Simulation summary

Cu2B2S3Se (C2) (+1% biaxial strain in the (001) plane) was studied in DD-RSH-CAM, where its calculated minimum direct band gap equals 2.969 eV.
PtTe (Cmcm) was studied in PET-MAD-S 1.6 (machine-learned potential), where its mean atomic volume equals 21.9 A^3/atom. In experiments on PtTe (P63/mmc), the volume is 19.93 Å³/atom (diffraction).
Within DFT (r2SCAN), Li₅AgCu₄ (Cmmm) (-1.5% [100] uniaxial strain) is found to have an a of 3.682 Å, a b lattice parameter of 19.75 Å, a cell length c of 3.749 Å, a volumetric mass density of 4.833 g/cc, a ⟨d_NN⟩ of 2.564 Å and a min. Cu–1NN distance of 2.471 Å.
BaVNiP₂ (I4̄m2) ((110) plane strained biaxially by +1.6%, remaining dimensions unchanged) was studied in DFT (PBEsol), where its ⟨d_NN⟩ equals 2.514 Å, its min. V–1NN distance equals 2.305 Å and its first-shell V bond distance (max.) equals 2.305 Å.
Within HSE06+D3(BJ), NbOCl₂Br (C2/m) (8 GPa) is found to have a mean atomic volume of 18.9 A^3/atom.
Within hybrid DFT (HSE06), Mo₃Pt (P2/m) is found to have a density of states within about 0.2 eV of the Fermi energy of 0.643 states/eV per atom and a mean carrier speed at the Fermi energy of 4.596 10⁵ m/s.
Within DFT (PBEsol), K₂BiF₆ (P3̄m1) is found to have a bulk elastic modulus of 25 GPa.
Within DFT (r2SCAN), MgPt₂Al (P4/mmm) is found to have a basal-plane resistivity scaling figure of merit (ρ_0λ) of 14.63 10⁻¹⁶ Ω m² and an out-of-plane (c-axis) ρλ product of 11.43 10⁻¹⁶ Ω m².
Sr2CuPdCl8 (Fmmm) was studied in DFT (PBEsol) (remark: not the ground state; doubtful: two programs disagree under PBEsol), where its largest single-site spin moment (m_max) equals 0.497 Bohr magnetons.
Within DFT (r2SCAN), ZrTiSi₂ (Amm2) is found to have a density of states within about 0.2 eV of the Fermi energy of 0.309 states/eV per atom, a mean carrier speed at the Fermi energy of 3.921 10⁵ m/s, a free-carrier plasma energy averaged over all directions of 3.198 eV and a ρ × λ (directional average) of 24.42 10⁻¹⁶ Ω m².
Within DFT (r2SCAN), wurtzite InP (-1.6% [112̄0] uniaxial strain) is found to have a calculated bandgap energy of 1.04 eV. When InP (P63mc) is measured, the band gap is 1.42 eV (nanostructure, 300 K, photoluminescence).
Within r2SCAN+D4, MgCd3S3Te (Pmn21) is found to have a lowest zone-centre optic mode frequency (negative when imaginary) of 34.79 cm^-1, a mean electronic dielectric constant ε_∞ of 5.403 and a mean long-wavelength refractive index of 2.325.
Within r2SCAN+D4, CsLiSeO₄ (F4̄3m) is found to have a CBM effective mass of 0.63 m_0.
CsNaCdO₂ (C2/m) was studied in hybrid DFT (HSE06), where its lowest zone-centre optic mode frequency (negative when imaginary) equals 27.04 cm^-1.
Within G0W0+BSE, Sr₃Ti₂SnO₉ (P3̄m1) is found to have an electron–hole binding energy of the lowest direct excitonic state of 0.587 eV, an energy of the lowest optically active exciton of 4.060 eV and a 589 nm refractive index with excitonic contributions included of 2.273.
Sr2LuPO6 (Fm-3m) (started as Fm-3m) was studied in DFT (r2SCAN), where its static dielectric constant equals 19.0.
Within hybrid DFT (HSE06), LiTlI₂ (Cmcm) is found to have a CBM effective mass of 0.42 m_0.
Si₅GeSn₄ (R3m) was studied in DFT (PBEsol) (remark: without LO-TO splitting), where its highest phonon wavenumber at q = 0 (without LO–TO splitting) equals 450 cm^-1.
Within PET-MAD-S 1.6 (machine-learned potential), La2InGe (P4/mmm) is found to have a formation energy per atom of -0.72 eV atom⁻¹.
Cs₄SSe (R3̄m) was studied in DFT (PBEsol), where its lowest zone-centre optic mode frequency (negative when imaginary) equals 33.60 cm^-1, its mean electronic dielectric constant ε_∞ equals 3.667, its mean long-wavelength refractive index equals 1.915 and its linear birefringence (e-ray index minus o-ray index) equals 0.001.
Within LAK, zincite (ZnO) (-1% [112̄0] uniaxial strain) is found to have a calculated minimum direct band gap of 1.462 eV. Experiment gives unstrained ZnO (wurtzite, P63mc) a band gap of 3.2 eV.
Within OFR2, MnRu₂Bi (Fm3̄m) is found to have a formation energy per atom of 0.23 eV atom⁻¹.
Sc₃HfZr₂Ni₆ (C2/m) ((001) plane strained biaxially by +2%, remaining dimensions unchanged) was studied in DFT (PBEsol), where its calculated bandgap energy equals 0.00 eV.
Within DFT (PBEsol), RbNaCdF₆ (P312) (+4.5% shear deformation between [112̄0] and [0001]) is found to have a density of states within about 0.2 eV of the Fermi energy of 1.216 states/eV per atom, a strain energy E_s of 1.135 meV per atom and a stress in shear of 0.416 GPa.